[HSE06] orthorhombic antiperovskite Ca3SiO [Pnma], +1% biaxial strain in the (010) plane: cell parameter a = 6.721 Å, unit cell dimension b = 9.377 Å, length of lattice vector c = 6.741 Å, calculated density = 2.569 g/cm³, nearest-neighbor distance averaged over all atoms = 2.521 Å, d_min(O–first shell) = 2.359 Å [expt.: Ca3SiO (Pnma): a = 6.666, b = 9.426, c = 6.676 Å (diffraction, on the paper's own axes)]
[GFN1-xTB (tight binding)] Co2Ni3Si10 [Immm], +2.4% biaxial strain in the (001) plane: mean atomic volume = 14.6 Å³ per atom
[r2SCAN] Ru3Ni2Al5 [P2/m]: cell parameter a = 6.472 Å, unit cell dimension b = 3.020 Å, length of lattice vector c = 6.500 Å, calculated density = 7.260 g/cm³, nearest-neighbor distance averaged over all atoms = 2.508 Å, β (conventional cell) = 90.44 degrees
[r2SCAN] NiCuAl2 [Imm2]: formation enthalpy = -0.32 eV atom⁻¹